Relaxed structures from a DFT study of N on O's site in La2O3 (Ia-3)

They can include metastable forms and reference structures, such as a clean host or a free molecule. Learned potentials proposed many of the starting structures, and made any amorphous part.

A periodic cell (La32NO47, charge +3), relaxed in HSE06 with forces of up to 0.16 eV/Å left:
80
Lattice="0 0 -11.3787 0 11.3787 0 11.3787 0 0" pbc="T T T"
La 5.673 0.03 -11.353
La 8.507 2.566 -11.334
La 0.025 5.72 -11.347
La 2.925 8.806 -11.316
O 4.101 1.49 -10.216
O 7.344 4.219 -10.246
O 1.583 7.157 -10.186
O 9.834 9.934 -10.243
O 10.244 1.574 -10.033
O 1.179 4.119 -9.914
O 6.859 7.275 -9.93
O 4.552 9.868 -9.889
O 7.184 1.205 -9.813
O 4.257 4.547 -9.815
O 9.931 6.874 -9.794
O 1.452 10.271 -9.787
La 5.713 2.889 -8.893
La 0.018 8.538 -8.877
La 3.166 0.024 -8.563
La 8.877 0.024 -8.587
La 2.542 5.707 -8.537
La 8.226 5.707 -8.547
La 0.01 2.876 -8.216
La 5.688 8.552 -8.236
O 9.927 4.529 -7.292
O 4.25 6.882 -7.276
O 7.153 10.238 -7.29
O 4.56 1.642 -7.186
O 6.865 4.142 -7.164
O 1.179 7.305 -7.16
O 1.482 1.228 -7.1
O 10.23 9.816 -7.083
O 9.818 1.459 -6.882
O 1.581 4.256 -6.853
O 7.323 7.205 -6.861
O 4.093 9.956 -6.892
La 3.022 2.634 -5.839
La 8.466 8.835 -5.759
La 11.366 11.345 -5.805
La 8.528 3.194 -5.711
La 5.723 5.743 -5.696
La 0.003 5.755 -5.725
La 2.858 8.238 -5.707
La 5.65 11.375 -5.738
O 7.15 1.495 -4.575
O 4.141 4.288 -4.564
O 9.803 7.277 -4.498
O 1.57 9.978 -4.545
O 10.32 4.093 -4.272
O 6.887 9.814 -4.257
O 4.016 1.243 -4.157
O 4.54 7.314 -4.236
O 7.19 4.545 -4.117
O 1.464 6.897 -4.103
O 10.144 10.668 -3.733
La 5.65 2.905 -3.207
La 0.079 8.53 -3.104
N 11.015 0.196 -2.961
La 7.951 0.039 -2.863
La 3.199 5.748 -2.853
La 8.889 5.733 -2.869
La 2.531 11.271 -2.76
La 0.024 3.009 -2.5
La 5.704 8.512 -2.508
O 10.13 0.93 -2.061
O 1.473 4.583 -1.597
O 7.198 6.851 -1.605
O 4.255 10.24 -1.599
O 6.894 1.633 -1.475
O 4.528 4.132 -1.49
O 10.237 7.266 -1.461
O 1.326 9.612 -1.365
O 1.601 1.497 -1.261
O 9.867 4.135 -1.225
O 4.164 7.157 -1.165
O 7.237 9.935 -1.151
La 0.071 11.295 -0.055
La 2.859 3.201 -0.011
La 5.715 5.693 -0.026
La 8.537 8.218 -0.005

A periodic cell (La32NO47, charge +2, net moment 1 μB), relaxed in HSE06:
80
Lattice="0 0 -11.3787 0 11.3787 0 11.3787 0 0" pbc="T T T"
La 8.517 2.488 -11.358
La 2.907 3.188 -11.359
La 5.716 5.679 -11.371
La 8.552 8.2 -11.363
La 0.009 11.323 -11.352
La 5.69 11.374 -11.365
La 0.03 5.728 -11.33
La 2.873 8.822 -11.336
O 4.101 1.453 -10.199
O 7.294 4.218 -10.209
O 1.597 7.155 -10.184
O 9.845 9.877 -10.234
O 10.255 1.568 -9.961
O 1.182 4.091 -9.912
O 6.87 7.264 -9.915
O 4.524 9.803 -9.897
O 7.141 1.156 -9.825
O 4.252 4.524 -9.803
O 9.941 6.854 -9.764
O 1.476 10.217 -9.764
La 5.717 2.849 -8.877
La 0.018 8.54 -8.849
La 8.809 11.327 -8.603
La 2.56 5.691 -8.539
La 8.22 5.681 -8.527
La 3.17 11.367 -8.521
La 11.371 2.833 -8.205
La 5.692 8.519 -8.202
O 6.865 4.085 -7.151
O 9.942 4.505 -7.236
O 4.239 6.858 -7.239
O 7.137 10.19 -7.248
O 1.447 1.189 -7.131
O 9.654 1.386 -7.053
O 4.528 1.628 -7.148
O 1.184 7.285 -7.135
O 10.22 9.807 -7.115
O 1.631 4.257 -6.871
O 7.288 7.141 -6.852
O 4.111 9.929 -6.849
La 2.959 2.584 -5.793
La 8.53 3.072 -5.767
La 0.077 5.769 -5.778
La 11.198 0.022 -5.743
La 5.735 5.698 -5.678
La 2.875 8.236 -5.678
La 8.508 8.842 -5.675
La 5.691 11.352 -5.685
N 11.003 2.551 -4.668
O 7.24 1.438 -4.54
O 4.147 4.239 -4.545
O 9.812 7.067 -4.52
O 1.545 10.05 -4.509
O 10.518 3.779 -4.316
O 4.542 7.287 -4.216
O 6.838 9.791 -4.219
O 4.085 1.207 -4.13
O 7.259 4.481 -4.107
O 1.478 6.887 -4.126
O 9.889 10.199 -4.112
La 5.701 2.847 -3.185
La 0.002 8.541 -3.178
La 3.2 5.704 -2.841
La 8.842 5.729 -2.792
La 2.622 11.241 -2.763
La 8.196 11.372 -2.827
La 5.723 8.509 -2.504
La 0.018 2.846 -2.213
O 7.201 6.823 -1.605
O 4.245 10.18 -1.587
O 9.92 1.126 -1.529
O 6.84 1.57 -1.472
O 4.557 4.115 -1.472
O 1.503 4.558 -1.526
O 10.222 7.27 -1.458
O 1.216 9.74 -1.446
O 1.64 1.43 -1.254
O 9.806 4.227 -1.172
O 4.139 7.142 -1.151
O 7.277 9.905 -1.144

A periodic cell (La32NO47, charge +1, net moment 2 μB), relaxed in HSE06:
80
Lattice="0 0 -11.3787 0 11.3787 0 11.3787 0 0" pbc="T T T"
La 8.512 2.494 -11.358
La 0.005 5.713 -11.353
La 2.848 8.852 -11.366
O 4.093 1.459 -10.23
O 7.274 4.225 -10.224
O 1.583 7.159 -10.216
O 9.799 9.919 -10.232
O 10.224 1.574 -9.912
O 1.163 4.099 -9.914
O 6.853 7.267 -9.923
O 4.524 9.795 -9.922
O 7.148 1.153 -9.809
O 4.224 4.527 -9.806
O 9.915 6.856 -9.792
O 1.459 10.228 -9.791
La 5.701 2.855 -8.892
La 0.002 8.523 -8.884
La 8.845 11.37 -8.559
La 2.519 5.698 -8.54
La 8.206 5.679 -8.538
La 3.184 11.366 -8.541
La 0.007 2.836 -8.19
La 5.686 8.524 -8.212
O 9.926 4.511 -7.265
O 4.228 6.847 -7.268
O 7.149 10.204 -7.278
O 1.486 1.172 -7.206
O 4.572 1.578 -7.187
O 6.852 4.097 -7.154
O 1.16 7.281 -7.152
O 10.193 9.76 -7.171
O 9.798 1.422 -6.858
O 1.61 4.232 -6.861
O 7.276 7.144 -6.862
O 4.108 9.914 -6.86
La 2.987 2.583 -5.797
La 11.319 11.248 -5.793
La 8.539 3.16 -5.691
La 0.014 5.686 -5.689
La 5.713 5.702 -5.688
La 2.855 8.201 -5.696
La 8.501 8.838 -5.685
La 5.698 11.362 -5.696
O 7.266 1.455 -4.525
O 4.133 4.241 -4.545
O 9.795 7.138 -4.53
O 1.592 9.972 -4.528
N 1.062 1.667 -4.264
O 10.248 4.077 -4.213
O 4.53 7.278 -4.226
O 6.845 9.787 -4.228
O 4.193 1.177 -4.139
O 7.171 4.519 -4.107
O 1.465 6.871 -4.108
O 9.91 10.197 -4.136
La 5.693 2.844 -3.178
La 11.376 8.534 -3.174
La 8.858 5.709 -2.855
La 3.177 5.694 -2.849
La 2.572 11.326 -2.805
La 8.203 11.375 -2.848
La 5.699 8.52 -2.515
La 11.291 2.928 -2.395
O 9.891 1.169 -1.553
O 1.449 4.561 -1.559
O 7.156 6.847 -1.596
O 4.215 10.221 -1.601
O 6.841 1.577 -1.465
O 4.522 4.11 -1.473
O 10.218 7.277 -1.466
O 1.184 9.79 -1.462
O 1.577 1.476 -1.256
O 4.105 7.155 -1.166
O 7.265 9.915 -1.167
O 9.791 4.226 -1.149
La 5.69 -0.001 -0.001
La 2.848 3.184 -0.011
La 5.689 5.691 -0.005
La 8.53 8.202 -0.005
La 11.375 11.374 -0.007

A periodic cell (La32NO47, net moment 1 μB), relaxed in HSE06:
80
Lattice="0 0 -11.3787 0 11.3787 0 11.3787 0 0" pbc="T T T"
La 8.524 2.507 -11.375
La 11.374 5.698 -11.374
O 4.101 1.46 -10.229
O 7.267 4.228 -10.219
O 1.576 7.159 -10.225
O 9.801 9.917 -10.226
O 10.223 1.58 -9.921
O 1.158 4.105 -9.926
O 6.85 7.271 -9.92
O 4.529 9.793 -9.924
O 7.151 1.158 -9.805
O 4.222 4.525 -9.808
O 9.912 6.858 -9.795
O 1.465 10.222 -9.805
La 5.691 2.847 -8.882
La 0.003 8.535 -8.875
La 8.868 0.002 -8.543
La 2.511 5.692 -8.546
La 8.201 5.687 -8.538
La 3.182 11.373 -8.54
La 0.004 2.841 -8.204
La 5.691 8.532 -8.206
O 1.476 1.172 -7.269
O 9.919 4.523 -7.273
O 4.23 6.846 -7.282
O 7.159 10.211 -7.279
O 4.556 1.567 -7.177
O 6.85 4.104 -7.159
O 1.158 7.271 -7.159
O 10.224 9.796 -7.154
O 9.792 1.457 -6.868
O 1.594 4.235 -6.876
O 7.276 7.15 -6.857
O 4.111 9.911 -6.856
La 2.9 2.542 -5.737
La 8.537 3.174 -5.694
La 0.007 5.677 -5.688
La 5.698 5.692 -5.694
La 2.845 8.193 -5.698
La 8.534 8.862 -5.691
La 5.698 11.373 -5.696
La 11.369 11.355 -5.706
O 7.278 1.459 -4.53
O 4.12 4.232 -4.54
O 9.8 7.152 -4.537
O 1.585 9.891 -4.533
N 1.101 1.61 -4.253
O 10.187 4.13 -4.219
O 4.529 7.27 -4.232
O 6.851 9.79 -4.232
O 4.234 1.164 -4.122
O 7.148 4.528 -4.112
O 1.465 6.84 -4.113
O 9.91 10.201 -4.114
La 5.691 2.84 -3.183
La 0 8.527 -3.186
La 8.857 5.7 -2.856
La 2.52 11.353 -2.864
La 3.178 5.685 -2.85
La 8.205 11.375 -2.848
La 11.332 2.885 -2.48
La 5.69 8.528 -2.519
O 9.892 1.162 -1.561
O 1.458 4.553 -1.57
O 7.145 6.854 -1.585
O 4.225 10.211 -1.596
O 6.844 1.58 -1.467
O 4.526 4.106 -1.47
O 10.212 7.276 -1.466
O 1.166 9.792 -1.47
O 1.584 1.467 -1.212
O 9.775 4.238 -1.157
O 4.104 7.15 -1.165
O 7.268 9.915 -1.166
La 0.001 0.001 -0.015
La 5.686 0 -0.011
La 2.84 3.177 -0.015
La 5.687 5.689 -0.005
La 8.531 8.203 -0.006
La 2.844 8.864 -0.007

A periodic cell (La32NO47, charge -1), relaxed in HSE06:
80
Lattice="0 0 -11.3787 0 11.3787 0 11.3787 0 0" pbc="T T T"
O 4.113 1.463 -10.226
O 7.267 4.225 -10.216
O 1.581 7.151 -10.229
O 9.794 9.909 -10.23
O 10.218 1.584 -9.923
O 1.155 4.11 -9.923
O 6.849 7.27 -9.917
O 4.535 9.79 -9.918
O 7.155 1.157 -9.802
O 4.225 4.527 -9.795
O 9.911 6.847 -9.798
O 1.467 10.21 -9.804
La 5.691 2.833 -8.87
La 11.377 8.537 -8.873
La 3.184 0 -8.537
La 2.504 5.692 -8.542
La 8.197 5.686 -8.537
La 8.876 11.374 -8.533
La 11.377 2.842 -8.206
La 5.688 8.532 -8.199
O 1.466 1.164 -7.332
O 9.911 4.536 -7.273
O 4.228 6.843 -7.278
O 7.15 10.211 -7.284
O 4.557 1.547 -7.178
O 6.849 4.104 -7.154
O 1.159 7.274 -7.158
O 10.19 9.768 -7.184
O 9.777 1.474 -6.875
O 1.574 4.246 -6.876
O 7.273 7.148 -6.855
O 4.107 9.904 -6.851
La 0.035 0.046 -5.663
La 5.692 0.003 -5.696
La 2.815 2.511 -5.674
La 8.542 3.179 -5.692
La 0.003 5.679 -5.687
La 5.688 5.685 -5.689
La 2.84 8.197 -5.691
La 8.547 8.871 -5.696
O 7.291 1.464 -4.532
O 4.122 4.238 -4.52
O 9.802 7.157 -4.539
O 1.584 9.881 -4.537
N 1.172 1.587 -4.237
O 10.182 4.144 -4.225
O 4.531 7.273 -4.23
O 6.852 9.791 -4.229
O 4.274 1.149 -4.108
O 7.147 4.531 -4.11
O 1.467 6.835 -4.11
O 9.905 10.201 -4.104
La 5.691 2.838 -3.186
La 0.004 8.541 -3.19
La 2.49 0.044 -2.884
La 8.209 11.373 -2.851
La 3.18 5.677 -2.847
La 8.869 5.691 -2.849
La 0.028 2.818 -2.556
La 5.687 8.537 -2.514
O 9.902 1.149 -1.577
O 1.474 4.543 -1.576
O 7.144 6.852 -1.58
O 4.249 10.201 -1.568
O 6.851 1.582 -1.468
O 4.536 4.101 -1.461
O 10.215 7.278 -1.468
O 1.149 9.788 -1.466
O 4.105 7.146 -1.162
O 7.28 9.912 -1.163
O 1.58 1.465 -1.113
O 9.761 4.252 -1.144
La 0.003 0.002 -0.012
La 8.542 2.51 -0.009
La 2.837 3.177 -0.004
La 5.687 5.686 -0.001
La 11.373 5.682 -0.014
La 8.536 8.197 -0.006
La 2.842 8.876 -0.015
La 5.689 11.376 -0.011

A periodic cell (La32NO47, charge +1), relaxed in HSE06 with forces of up to 0.27 eV/Å left:
80
Lattice="0 0 -11.3787 0 11.3787 0 11.3787 0 0" pbc="T T T"
La 2.885 3.178 -11.375
La 5.732 5.664 -11.373
La 8.565 8.184 -11.361
La 5.695 11.367 -11.352
La 8.522 2.483 -11.344
La 0.029 5.705 -11.344
La 2.875 8.814 -11.329
La 0.017 11.328 -11.348
O 4.096 1.447 -10.2
O 7.299 4.211 -10.191
O 1.587 7.157 -10.191
O 9.852 9.87 -10.228
O 10.26 1.563 -9.943
O 1.183 4.089 -9.921
O 6.873 7.255 -9.911
O 4.532 9.79 -9.893
O 7.136 1.151 -9.81
O 4.261 4.518 -9.81
O 9.946 6.851 -9.763
O 1.48 10.201 -9.762
La 5.716 2.847 -8.852
La 0.015 8.54 -8.813
La 2.573 5.702 -8.553
La 8.824 11.32 -8.589
La 8.231 5.673 -8.503
La 3.167 11.368 -8.508
La 0.005 2.837 -8.193
La 5.705 8.518 -8.192
O 1.457 1.174 -7.186
O 9.965 4.52 -7.243
O 4.251 6.86 -7.241
O 7.142 10.193 -7.242
O 4.511 1.626 -7.135
O 6.875 4.089 -7.139
O 1.196 7.271 -7.127
O 10.224 9.853 -7.094
O 9.638 1.403 -7.049
O 1.694 4.257 -6.921
O 7.295 7.143 -6.841
O 4.119 9.924 -6.841
La 2.897 2.576 -5.77
La 11.179 0.171 -5.661
La 8.616 3.072 -5.691
La 0.108 5.681 -5.729
La 5.742 5.683 -5.674
La 2.867 8.234 -5.676
La 8.54 8.851 -5.675
La 5.69 11.364 -5.683
N 11.055 2.542 -4.704
O 7.24 1.438 -4.524
O 4.13 4.231 -4.545
O 9.836 7.074 -4.532
O 1.559 10.062 -4.491
O 10.48 3.872 -4.283
O 4.545 7.284 -4.212
O 6.842 9.791 -4.215
O 4.097 1.198 -4.117
O 7.235 4.495 -4.083
O 1.497 6.888 -4.112
O 9.884 10.201 -4.09
La 5.698 2.845 -3.185
La 0.009 8.549 -3.195
La 3.197 5.695 -2.833
La 8.875 5.702 -2.812
La 2.625 11.242 -2.758
La 8.197 11.376 -2.818
La 5.734 8.499 -2.502
La 11.344 2.811 -2.306
O 7.215 6.815 -1.606
O 4.252 10.173 -1.579
O 9.899 1.1 -1.497
O 6.832 1.573 -1.458
O 4.554 4.104 -1.47
O 1.496 4.549 -1.543
O 10.236 7.265 -1.465
O 1.22 9.736 -1.439
O 1.631 1.42 -1.263
O 9.788 4.219 -1.159
O 4.148 7.132 -1.14
O 7.281 9.896 -1.133

A periodic cell (La32NO47, charge +5), relaxed in DD-RSH-CAM with forces of up to 0.19 eV/Å left:
80
Lattice="0 0 -11.3787 0 11.3787 0 11.3787 0 0" pbc="T T T"
La 2.893 3.215 -11.366
La 8.55 8.215 -11.372
La 5.665 0.007 -11.304
La 8.448 2.612 -11.28
La 0.019 5.729 -11.287
La 2.888 8.821 -11.347
La 0.142 11.337 -11.224
O 4.095 1.477 -10.229
O 7.318 4.238 -10.22
O 1.581 7.175 -10.191
O 9.853 9.964 -10.23
O 10.2 1.6 -10.02
O 1.196 4.117 -9.908
O 6.88 7.278 -9.927
O 4.508 9.821 -9.914
O 7.159 1.218 -9.793
O 4.248 4.542 -9.816
O 9.925 6.877 -9.781
O 1.458 10.269 -9.737
La 5.705 2.906 -8.87
La 0.007 8.49 -8.87
La 3.223 0.014 -8.558
La 8.837 0.019 -8.578
La 2.552 5.716 -8.534
La 8.223 5.705 -8.533
La 5.674 8.526 -8.254
La 0.017 2.903 -8.21
O 9.93 4.515 -7.273
O 4.25 6.88 -7.26
O 7.136 10.211 -7.296
O 1.521 1.214 -7.178
O 4.577 1.627 -7.194
O 6.889 4.125 -7.153
O 1.193 7.309 -7.148
O 10.204 9.768 -7.12
O 9.882 1.399 -6.856
O 1.582 4.256 -6.857
O 7.305 7.185 -6.868
O 4.094 9.943 -6.876
La 0.122 11.239 -6.038
La 3.066 2.653 -5.871
La 8.427 8.787 -5.798
La 5.656 11.373 -5.765
La 8.547 3.18 -5.697
La 0.013 5.739 -5.749
La 5.731 5.719 -5.701
La 2.891 8.21 -5.709
O 4.166 4.268 -4.568
O 7.153 1.47 -4.535
O 9.826 7.321 -4.463
O 1.515 9.999 -4.498
O 10.332 4.12 -4.256
O 6.882 9.807 -4.253
O 4.032 1.258 -4.18
O 4.552 7.294 -4.23
O 7.21 4.535 -4.125
O 1.496 6.845 -4.093
O 10.175 10.749 -3.697
N 10.731 0.355 -3.227
La 5.661 2.93 -3.207
La 0.156 8.367 -3.088
La 3.252 5.734 -2.853
La 8.868 5.741 -2.858
La 7.777 0.003 -2.834
La 2.613 11.287 -2.761
La 0.109 3.193 -2.455
La 5.689 8.474 -2.49
O 10.186 0.831 -2.241
O 1.503 4.663 -1.553
O 7.198 6.854 -1.586
O 4.241 10.232 -1.587
O 6.886 1.6 -1.455
O 4.538 4.141 -1.478
O 1.531 1.524 -1.367
O 10.254 7.232 -1.448
O 1.201 9.795 -1.405
O 9.88 4.117 -1.208
O 4.144 7.181 -1.159
O 7.207 9.922 -1.145
La 5.706 5.718 0.001

A periodic cell (La32NO47, charge +4, net moment 1 μB), relaxed in DD-RSH-CAM with forces of up to 0.30 eV/Å left:
80
Lattice="0 0 -11.3787 0 11.3787 0 11.3787 0 0" pbc="T T T"
La 5.669 0.013 -11.332
La 8.459 2.597 -11.294
La 0.023 5.724 -11.314
La 2.887 8.826 -11.345
La 0.109 11.333 -11.294
O 4.1 1.477 -10.218
O 7.317 4.231 -10.228
O 1.579 7.173 -10.196
O 9.845 9.952 -10.22
O 10.213 1.596 -10.028
O 1.193 4.119 -9.914
O 6.878 7.281 -9.93
O 4.517 9.835 -9.913
O 7.162 1.21 -9.805
O 4.252 4.544 -9.816
O 9.93 6.876 -9.79
O 1.461 10.262 -9.763
La 5.706 2.896 -8.88
La 0.009 8.51 -8.869
La 3.203 0.009 -8.554
La 8.85 0.026 -8.581
La 2.545 5.717 -8.54
La 8.223 5.706 -8.54
La 0.011 2.898 -8.207
La 5.676 8.538 -8.249
O 9.933 4.525 -7.273
O 4.254 6.879 -7.271
O 7.143 10.22 -7.293
O 4.57 1.63 -7.192
O 6.88 4.135 -7.157
O 1.189 7.301 -7.155
O 1.498 1.216 -7.126
O 10.215 9.794 -7.096
O 9.851 1.428 -6.882
O 1.589 4.255 -6.863
O 7.31 7.196 -6.87
O 4.108 9.946 -6.884
La 3.056 2.644 -5.862
La 0.05 11.283 -5.918
La 8.439 8.807 -5.782
La 8.542 3.184 -5.698
La 0.021 5.74 -5.727
La 5.73 5.733 -5.697
La 2.878 8.22 -5.706
La 5.664 11.376 -5.75
O 4.165 4.275 -4.569
O 7.154 1.479 -4.546
O 9.814 7.294 -4.484
O 1.565 9.981 -4.521
O 6.894 9.81 -4.254
O 4.032 1.256 -4.175
O 10.328 4.114 -4.247
O 4.549 7.298 -4.23
O 7.201 4.539 -4.121
O 1.488 6.873 -4.097
O 10.169 10.67 -3.702
N 10.811 0.359 -3.208
La 5.663 2.916 -3.205
La 0.116 8.439 -3.105
La 3.227 5.73 -2.856
La 8.873 5.743 -2.862
La 7.894 0.016 -2.844
La 2.58 11.29 -2.767
La 0.044 3.091 -2.451
La 5.694 8.497 -2.498
O 10.183 0.81 -2.121
O 1.479 4.61 -1.577
O 7.192 6.86 -1.593
O 4.232 10.235 -1.593
O 6.899 1.609 -1.46
O 4.54 4.143 -1.481
O 10.251 7.24 -1.456
O 1.237 9.757 -1.405
O 1.577 1.514 -1.312
O 9.862 4.13 -1.207
O 4.145 7.176 -1.164
O 7.214 9.927 -1.15
La 2.882 3.204 -0.007
La 5.705 5.716 -0.008
La 8.552 8.218 -0.006

A periodic cell (La32NO47, charge +3), relaxed in DD-RSH-CAM with forces of up to 0.27 eV/Å left:
80
Lattice="0 0 -11.3787 0 11.3787 0 11.3787 0 0" pbc="T T T"
La 5.673 0.022 -11.358
La 8.491 2.573 -11.32
La 0.027 5.724 -11.344
La 2.918 8.803 -11.323
O 4.108 1.484 -10.215
O 7.332 4.22 -10.241
O 1.58 7.16 -10.186
O 9.837 9.932 -10.235
O 10.23 1.573 -10.037
O 1.183 4.123 -9.915
O 6.863 7.276 -9.933
O 4.543 9.861 -9.899
O 7.177 1.204 -9.817
O 4.257 4.544 -9.818
O 9.931 6.877 -9.797
O 1.456 10.265 -9.789
La 5.712 2.887 -8.895
La 0.018 8.535 -8.877
La 3.178 0.013 -8.566
La 8.875 0.027 -8.593
La 8.222 5.708 -8.55
La 2.537 5.712 -8.54
La 0.008 2.885 -8.207
La 5.678 8.551 -8.241
O 9.928 4.532 -7.282
O 4.251 6.884 -7.275
O 7.145 10.23 -7.291
O 4.565 1.636 -7.193
O 6.868 4.147 -7.165
O 1.182 7.3 -7.159
O 1.48 1.23 -7.092
O 10.219 9.818 -7.078
O 9.822 1.456 -6.891
O 1.586 4.256 -6.863
O 7.312 7.204 -6.871
O 4.102 9.954 -6.891
La 3.041 2.633 -5.857
La 8.451 8.821 -5.774
La 11.363 11.337 -5.807
La 8.528 3.198 -5.708
La 0.017 5.75 -5.718
La 5.72 5.743 -5.696
La 2.859 8.232 -5.706
La 5.66 11.377 -5.742
O 7.15 1.491 -4.564
O 4.153 4.285 -4.568
O 9.804 7.278 -4.499
O 1.569 9.974 -4.536
O 10.315 4.105 -4.259
O 6.902 9.818 -4.26
O 4.013 1.252 -4.165
O 4.541 7.31 -4.234
O 7.189 4.546 -4.121
O 1.468 6.901 -4.098
O 10.165 10.681 -3.719
La 5.654 2.907 -3.21
La 0.083 8.525 -3.106
N 11.02 0.211 -2.965
La 7.969 0.038 -2.861
La 3.203 5.739 -2.858
La 8.883 5.743 -2.867
La 2.522 11.279 -2.759
La 0.006 3.011 -2.48
La 5.7 8.516 -2.505
O 10.141 0.916 -2.055
O 1.47 4.58 -1.59
O 7.192 6.86 -1.603
O 4.242 10.238 -1.599
O 6.905 1.623 -1.474
O 4.531 4.137 -1.49
O 10.236 7.26 -1.462
O 1.328 9.62 -1.366
O 1.598 1.499 -1.258
O 9.857 4.142 -1.216
O 4.162 7.158 -1.171
O 7.232 9.934 -1.159
La 2.864 3.201 -0.013
La 5.71 5.699 -0.025
La 8.541 8.215 -0.009
La 0.074 11.291 -0.049

A periodic cell (La32NO47, charge +2, net moment 1 μB), relaxed in DD-RSH-CAM with forces of up to 0.27 eV/Å left:
80
Lattice="0 0 -11.3787 0 11.3787 0 11.3787 0 0" pbc="T T T"
La 8.516 2.483 -11.358
La 2.905 3.194 -11.36
La 5.713 5.681 -11.37
La 8.552 8.199 -11.362
La 0.004 11.324 -11.351
La 5.691 11.375 -11.367
La 0.03 5.729 -11.327
La 2.871 8.826 -11.336
O 4.103 1.453 -10.2
O 7.289 4.218 -10.209
O 1.594 7.157 -10.182
O 9.845 9.879 -10.229
O 10.251 1.566 -9.958
O 1.184 4.094 -9.911
O 6.873 7.261 -9.914
O 4.522 9.804 -9.898
O 7.142 1.157 -9.829
O 4.249 4.522 -9.807
O 9.94 6.859 -9.766
O 1.476 10.216 -9.765
La 5.718 2.85 -8.886
La 0.019 8.54 -8.854
La 8.813 11.333 -8.601
La 2.554 5.691 -8.54
La 8.217 5.68 -8.529
La 3.178 11.362 -8.525
La 11.371 2.834 -8.198
La 5.692 8.517 -8.198
O 4.534 1.624 -7.157
O 6.868 4.086 -7.154
O 9.943 4.502 -7.232
O 4.239 6.86 -7.237
O 7.139 10.184 -7.246
O 1.45 1.194 -7.126
O 9.662 1.384 -7.05
O 1.183 7.279 -7.134
O 10.218 9.807 -7.116
O 1.633 4.256 -6.874
O 7.287 7.14 -6.855
O 4.115 9.926 -6.852
La 11.199 0.009 -5.753
La 2.978 2.581 -5.808
La 8.529 3.076 -5.767
La 0.081 5.766 -5.774
La 5.736 5.699 -5.678
La 2.877 8.228 -5.68
La 8.507 8.844 -5.675
La 5.696 11.348 -5.687
N 10.994 2.553 -4.658
O 7.238 1.436 -4.537
O 4.154 4.238 -4.545
O 9.816 7.065 -4.513
O 1.545 10.049 -4.499
O 10.504 3.779 -4.31
O 4.541 7.284 -4.216
O 6.841 9.791 -4.22
O 4.085 1.209 -4.136
O 7.257 4.48 -4.109
O 1.48 6.891 -4.127
O 9.89 10.196 -4.117
La 5.702 2.847 -3.19
La 0.003 8.541 -3.18
La 3.207 5.703 -2.841
La 8.84 5.734 -2.787
La 2.622 11.24 -2.756
La 8.194 11.371 -2.827
La 5.723 8.509 -2.5
La 0.008 2.856 -2.209
O 7.2 6.827 -1.602
O 4.243 10.178 -1.587
O 9.916 1.132 -1.522
O 6.843 1.566 -1.474
O 4.556 4.118 -1.474
O 1.503 4.559 -1.52
O 10.217 7.271 -1.455
O 1.218 9.743 -1.443
O 1.631 1.433 -1.261
O 9.805 4.232 -1.171
O 4.14 7.143 -1.155
O 7.273 9.905 -1.148

A periodic cell (La32NO47, charge +1, net moment 2 μB), relaxed in DD-RSH-CAM:
80
Lattice="0 0 -11.3787 0 11.3787 0 11.3787 0 0" pbc="T T T"
La 8.507 2.488 -11.362
La 0.008 5.72 -11.355
La 2.844 8.853 -11.369
O 4.101 1.458 -10.235
O 7.27 4.223 -10.215
O 1.579 7.159 -10.207
O 9.804 9.919 -10.233
O 10.217 1.572 -9.911
O 1.16 4.106 -9.914
O 6.852 7.259 -9.921
O 4.519 9.792 -9.924
O 7.15 1.157 -9.812
O 4.222 4.527 -9.811
O 9.915 6.856 -9.796
O 1.46 10.22 -9.792
La 5.698 2.856 -8.898
La 11.375 8.519 -8.888
La 8.848 11.368 -8.563
La 2.513 5.693 -8.536
La 8.202 5.682 -8.533
La 3.19 11.368 -8.548
La 0.013 2.83 -8.184
La 5.691 8.526 -8.207
O 9.927 4.502 -7.26
O 4.227 6.853 -7.267
O 7.15 10.203 -7.272
O 1.488 1.168 -7.21
O 4.577 1.574 -7.191
O 6.859 4.097 -7.154
O 10.197 9.767 -7.171
O 1.164 7.28 -7.149
O 9.8 1.419 -6.864
O 1.608 4.232 -6.862
O 7.27 7.144 -6.86
O 4.111 9.911 -6.867
La 3.002 2.582 -5.812
La 11.316 11.243 -5.8
La 8.543 3.166 -5.682
La 0.011 5.687 -5.687
La 5.712 5.698 -5.69
La 2.859 8.195 -5.691
La 8.504 8.842 -5.69
La 5.697 11.355 -5.692
O 7.26 1.454 -4.525
O 4.14 4.241 -4.545
O 9.794 7.139 -4.523
O 1.586 9.973 -4.524
N 1.065 1.701 -4.297
O 10.245 4.086 -4.203
O 4.532 7.271 -4.224
O 6.85 9.786 -4.228
O 4.191 1.182 -4.142
O 7.172 4.52 -4.11
O 1.466 6.871 -4.112
O 9.911 10.191 -4.141
La 5.696 2.845 -3.184
La 0.003 8.53 -3.18
La 8.198 0.001 -2.852
La 3.183 5.696 -2.846
La 8.861 5.708 -2.85
La 2.569 11.319 -2.803
La 5.692 8.522 -2.508
La 11.282 2.931 -2.381
O 1.448 4.558 -1.554
O 7.155 6.855 -1.594
O 4.208 10.222 -1.596
O 9.888 1.171 -1.544
O 6.837 1.57 -1.467
O 4.516 4.111 -1.474
O 10.21 7.281 -1.466
O 1.186 9.794 -1.461
O 1.576 1.473 -1.264
O 4.111 7.153 -1.165
O 7.264 9.914 -1.174
O 9.796 4.228 -1.143
La 2.844 3.189 -0.006
La 5.692 5.687 -0.008
La 8.525 8.198 0.001
La 5.693 11.373 0
La 11.377 11.377 -0.001
